Simulation summary

formula & space group & case & functional & calculated band-gap energy [eV] & measured \\
\hline
NaNO2 & #44 & (100) surface, film thickness 7.1 Å & DFT (PBEsol) & 2.40 & bulk NaNO2 (Imm2): optical gap 3.14 eV (single crystal, 298 K, approximate, optical absorption edge) \\
ThCr2Si2-type YIr2Si2 & - & (100) surface, film thickness 10.0 Å & DFT (PBE) & 0.00 & bulk YIr2Si2 (P4/nmm): band gap 0 eV (a metal, no gap) \\
SnGeSi4 & Imm2 & (010) surface, 18.0 Å film, hydrogen-capped & HSE06@PBE & 0.93 & - \\
RbInBr4 & #14 & - & HSE06@PBE & 2.96 & - \\
GaAs & - & thin film exposing the (110) face, ca. 8 Å thick & r2SCAN meta-GGA & 1.35 & - \\
TiMoN2 & #164 & (10-10) surface, film thickness 7.4 Å & AM05 & 0.00 & - \\
GeBi2Te4 & #160 & two-dimensional structure, 1-layer & HSE06 hybrid DFT & 0.64 & bulk GeBi2Te4 (R-3m): band gap 0.2 eV \\
Ag2In3 & - & thin film exposing the (0001) face, ca. 12 Å thick & DFT-LDA & 0.00 & - \\